DFT results

According to HSE, Y2O2(O2) (C2/m) has a computed smallest direct gap of 5.91 eV.

According to HSE, Cd2SnSiP4 (I-4) has a computed smallest direct gap of 2.03 eV.

According to HSE, β-magnesium molybdate (No. 12) has a computed smallest direct gap of 5.23 eV and a computed E_gap with SO coupling of 5.20 eV. Measurements on it find a band gap of 4.97 eV (single crystal, optical absorption edge).

According to r²SCAN+U, PdV2O6 (C2/c) has a computed smallest direct gap of 0.82 eV.